Calculated properties

## Cd3ZnTe3S [No. 25]
rSCAN results
mean electron mass: 0.10 m_e

## LiCuInAlTe4 [No. 82]
HSE12 results
remark: doubtful
mean electron mass: 0.43 m_e

## CuAu-ordered InCuS2
hybrid DFT (HSE06) results
mean electron mass: 0.15 m_e
experiment: InCuS2 (I-42d): electron mass 0.16 m_e

## Cs2Na2TiTe4 [C222]
hybrid DFT (HSE06) results
remark: doubtful
mean electron mass: 2.32 m_e

## Li2HgSiSe4 [I-42m]
DFT (r2SCAN) results
mean electron mass: 0.19 m_e

## In4Al2PAs5 [No. 156]
hybrid DFT (HSE06) results
mean electron mass: 0.08 m_e

## K3Lu3Se4S2 [No. 12]
DFT (r2SCAN) results
remark: doubtful
mean electron mass: 0.57 m_e

## CsRbAu2Cl2F4 [No. 8]
DFT-PBEsol results
remark: doubtful
mean electron mass: 5.13 m_e

## AgCuZnSiTe2Se2 [No. 1]
rev-vdW-DF2 results
mean electron mass: 0.08 m_e

## LiZnNO4 [No. 82]
DFT-PBEsol results
mean electron mass: 0.59 m_e

## Ca6ZrS8 [Fm-3m]
MS-B86bl results
mean electron mass: 0.76 m_e

## MgCd2Zn2Te5 [No. 44]
DFT (LDA) results
mean electron mass: 0.09 m_e

## Sr3SSe2 [No. 71]
DFT (r2SCAN) results
remark: doubtful
mean electron mass: 0.40 m_e

## Ba2MgTe2F2 [No. 115]
DFT (r2SCAN) results
mean electron mass: 0.41 m_e

## Mg2Zn3STe4 [R3m]
hybrid DFT (HSE06) results
mean electron mass: 0.22 m_e

## K3NbSe4 [No. 217]
DFT-PBEsol results
mean electron mass: 0.94 m_e

## AuBiW2O8 [No. 2]
vdW-DF-C09 results
remark: doubtful
mean electron mass: 1.26 m_e

## CsK4F5 [No. 12]
DFT (r2SCAN) results
mean electron mass: 0.51 m_e

## LiMgSeI [No. 160]
DFT-PBEsol results
mean electron mass: 0.23 m_e

## RbYSeTe [R3m]
DFT-PBEsol results
mean electron mass: 0.48 m_e

## Cd3HgZn2TeSe5 [No. 8]
DFT (r2SCAN) results
mean electron mass: 0.08 m_e

## BaMgSe2O6 [No. 148]
r2SCAN+D3(BJ) results
mean electron mass: 1.64 m_e

## YSc2InN4 [No. 123]
DFT (r2SCAN) results
mean electron mass: 0.13 m_e

## SnPbHgO2Cl2 [No. 8]
DFT (r2SCAN) results
mean electron mass: 0.57 m_e

## Ca2TeI2 [No. 166]
r2SCAN+rVV10 results
mean electron mass: 0.67 m_e

## CsLiAg2Br4 [I222]
BLYP results
mean electron mass: 0.55 m_e

## CaMgTe2 [R-3m]
DFT (r2SCAN) results
mean electron mass: 0.35 m_e

## SrGa2S2Se2 [No. 66]
SG4 results
mean electron mass: 0.41 m_e

## KVCl6 [No. 216]
DFT-PBEsol results
remark: doubtful
mean electron mass: 1.53 m_e

## Ca3In2O6 [No. 139]
vdW-DF2 results
mean electron mass: 0.27 m_e

## Al3NPAs [No. 44]
LDA (VWN) results
mean electron mass: 0.16 m_e

## Ca3ZnO4 [Cmmm]
optB88-vdW results
mean electron mass: 0.34 m_e